Computed values

compound  symmetry  system  experiment  functional  remark  theoretical band gap [eV]
Pd7Pb  Fm-3m  at 4 GPa  -  HSE06 hybrid DFT  -  0.00
trigonal Al$_3$Ga$_2$InAs$_6$  P3m1, trigonal  +1.6% uniaxial strain along [11-20]  -  HSE06 hybrid DFT  -  1.26
rhombohedral Ga$_4$Ca$_2$SrO$_9$  R32, rhombohedral  on the lattice of SrCa2In4O9  -  HSE06 hybrid DFT  -  2.57
tetragonal Al$_2$Ru  I4/mmm, tetragonal  -0.5% uniaxial strain along [001]  unstrained Al2Ru (Fddd): band gap = 0.3 eV (polycrystal, 95% dense, Arrhenius fit of resistivity above 500 K)  SG4  -  0.00
orthorhombic C$_6$H$_{11}$AuCl$_2$S$_3$  P2$_1$2$_1$2$_1$, orthorhombic  +2% uniaxial strain along [001]  -  r2SCAN+D3(BJ)  -  3.54
PbHg2ZnTe4  P-4m2  -  -  MGGAC  -  0.94
MgGa2SSe3  P1  -1% uniaxial strain along [001]  -  DFT (PBEsol)  -  1.98
trigonal BiInAu$_3$  P3m1, trigonal  -  -  HSEsol  -  0.00
tetragonal BiCuSb  I4mm, tetragonal  -  -  HSE06+D3(BJ)  -  0.00
rhombohedral ZnCdSSe  R3m, rhombohedral  on the lattice of MgZnSSe  Cd0.5Zn0.5S0.5Se0.5 (wurtzite, P63mc): band gap = 2.43 eV (film, 300 K, optical transmission)  HSE06@PBE  -  2.31
orthorhombic lanthanum ferrite (LaFeO$_3$)  Imma, orthorhombic  -  -  HISS  doubtful  2.79
trigonal silver aluminum sulfide (AgAlS$_2$)  P3m1, trigonal  +1% uniaxial strain along [11-20]  unstrained AgAlS2 (chalcopyrite, I-42d): band gap = 3.13 eV  B3PW91  -  3.13
ZnSnGePAs  P1  -  -  optB86b-vdW  -  0.00
trigonal PbInIO$_6$  P312, trigonal  -  -  r2SCAN meta-GGA  -  2.25
CsVCl6  F-43m  -  -  HISS  -  2.64
BaAl4Se7  C2/c  -  -  DFT (PBEsol)  -  1.65
TaCo2Al  Fm-3m  +2% biaxial strain in the (110) plane, other dimensions held  -  OFR2  -  0.00
monoclinic lutetium niobate (LuNbO$_4$)  P2/c, monoclinic  on the lattice of BiNbO4  -  B3LYP  -  5.30
tetragonal ordered HgS$_{0.4}$Te$_{0.6}$  I$\bar{4}$m2, tetragonal  +3.38% shear strain between [001] and [110]  -  DFT (PBEsol)  -  0.00
orthorhombic MgPbF$_4$  Cmcm, orthorhombic  -  -  rev-vdW-DF2  -  5.09
monoclinic Cu$_5$Al  P2/m, monoclinic  -  -  HSE12s  -  0.00
monoclinic C$_{14}$H$_{18}$Ag$_2$Cl$_4$N$_2$  C2/m, monoclinic  -  -  SCAN+rVV10  -  0.60
monoclinic Cd$_2$Ag$_3$AsO$_6$  C2/m, monoclinic  +3.6% shear strain between [010] and [100]  -  DFT-LDA  doubtful: the gap is so narrow that the bands may be crossed or inverted  0.03
AcRuCoO6  P312  -1% biaxial strain in the (10-10) plane  -  DFT (PBEsol)  -  0.00